Simulation summary

At the PET-MAD-S 1.6 (machine-learned potential) level, rock-salt HfN in Fm-3m shows a volume per atom of 11.6 Å^3/atom. As measured, it has a volume of 11.53 Å³/atom (diffraction).

According to r²SCAN, Ca5Sr in C2/m, monoclinic has a volume per atom of 45.2 Å^3/atom.

At the GGA-PBE level, Ni2GeSi in Pmn21, orthorhombic shows a volume per atom of 13.0 Å^3/atom.

At the GGA-PBE level, L10 PtPd shows a volume per atom of 15.4 Å^3/atom.

According to SevenNet-l3i5 (machine-learned potential), SnGeO4 in Cmmm, orthorhombic has a volume per atom of 11.2 Å^3/atom.

According to GGA-PBE, cobalt titanate in R-3, rhombohedral has a volume per atom of 10.4 Å^3/atom. Measurements on it find a volume of 10.31 Å³/atom (diffraction).

At the AM05 level, TiZr2HfO8 in P-1, triclinic shows a volume per atom of 12.0 Å^3/atom.

According to r²SCAN, YbTe in Fm-3m has a volume per atom of 30.9 Å^3/atom. Experiment gives YbTe (Fm-3m) a volume of 32.25 Å³/atom (diffraction).

According to PET-OMat-S (machine-learned potential), PbLi2GeS4 in I-42m, tetragonal has a volume per atom of 21.4 Å^3/atom.

According to GGA-PBE, Bi3Y2LuO9 in P31m has a volume per atom of 14.7 Å^3/atom.

According to LDA, MoTiSi4 in F222, orthorhombic has a volume per atom of 13.3 Å^3/atom.

According to r²SCAN, Cu2AgNi in P3m1, trigonal has a volume per atom of 12.7 Å^3/atom.

At the SevenNet-0+D3(BJ) (machine-learned potential) level, HfZrTi2O8 in I-4 shows a volume per atom of 10.7 Å^3/atom.

At the GGA-PBE level, marcasite-type ruthenium diphosphide shows a volume per atom of 14.9 Å^3/atom. Experimentally, RuP2 (Pnnm) has a volume of 14.42 Å³/atom (diffraction).

At the PET-OMAD-S (machine-learned potential) level, Pd2GeSi in Pmn21 shows a volume per atom of 15.2 Å^3/atom.

According to GFN1-xTB (tight binding), AlGa3N4 in Pmc21, orthorhombic has a volume per atom of 12.8 Å^3/atom.